beta1-trinickel silicide, +1% biaxial strain in the (110) plane / GFN1-xTB (tight binding) / atomic volume: 12.8 Å3/atom
orthorhombic CoNiZnO₄ in Imma / PET-OMat-S (machine-learned potential) / atomic volume: 10.1 Å3/atom
tetragonal Pd₅AuP in P4/mmm / PET-MAD-S 1.6 (machine-learned potential) / atomic volume: 15.4 Å3/atom
orthorhombic ZrNb in Pmm2 / HISS / atomic volume: 20.6 Å3/atom
rhombohedral ScIn₃S₆ in R3̄ / DFT (PBEsol) / atomic volume: 21.6 Å3/atom
hexagonal LaCuGe in P6̄m2 / DFT (r2SCAN) / atomic volume: 22.0 Å3/atom
tetragonal Li₂ZnGeSe₄ in I4̄2m / DFT (r2SCAN) / atomic volume: 23.0 Å3/atom; vs measured: Li2ZnGeSe4 (Pc): volume 23.15 Å³/atom (296 K, diffraction)
monoclinic SrMg₅Sn₂O in Cm / MACE-MPA-0 (machine-learned potential) / atomic volume: 22.2 Å3/atom